r²SCAN predicts that Mo5Al (Cmmm, No. 65) has a density of states within about 0.2 eV of the Fermi level of 0.905 states/eV per atom, a Drude plasma energy (mean over directions) of 4.982 eV and a resistivity times mean free path, ρλ (mean over directions) of 8.392 10⁻¹⁶ Ω m².

HSE12 predicts that Ir3Zn (Cmmm, No. 65) has a lowest optical phonon at the zone centre (negative if imaginary) of 30.85 cm⁻¹.

Measurements on V3Ir (Pm-3n) find a volume of 13.70 Å³/atom (diffraction). r2SCAN+D3(BJ) gives A15 V3Ir (Pm-3n) a volume of 13 Å³ per atom.

vdW-DF-C09 gives Na2BaSiS4 (I-42m, No. 121) a mean electron effective mass of 0.48 electron masses.

evGW0@r2SCAN predicts that SrCaPb2TeS3 (Pm) has a computed band gap of 2.5 eV.

PBEsol gives CsZn4P2As (P4/mmm, No. 123) a bulk modulus of 42 GPa.

PBEsol predicts that Mo4ZnInC2 (P-6m2, No. 187) has a density of states within about 0.2 eV of the Fermi level of 0.564 states/eV per atom, a shear modulus (Hill average) of 103.2 GPa, a Young's modulus (Hill average) of 262.8 GPa, an elastic constant C11 of 326.6 GPa, an elastic constant C12 of 97.81 GPa and an elastic constant C13 of 149.6 GPa.

r²SCAN predicts that VFeSb (F-43m) (at 2.5 GPa) has a computed band gap of 0.6 eV.

LDA gives BeCd2S3 (Cmc21) a computed smallest direct gap of 1.784 eV.

TM predicts that Rb3ClBr2 (P-3m1, No. 164) (at the lattice parameters of Cs3ClBr2) has a computed band gap of 4.0 eV.

PBEsol predicts that LuIrF6 (R-3, No. 148) has a volume of 16 Å³ per atom.

Measurements on unstrained CsF (Fm-3m) find a volume of 27.11 Å³/atom (diffraction). PET-OMAD-S (machine-learned potential) predicts that rock-salt CsF (Fm-3m) (+0.8% uniaxial strain along [001]) has a volume of 26 Å³ per atom.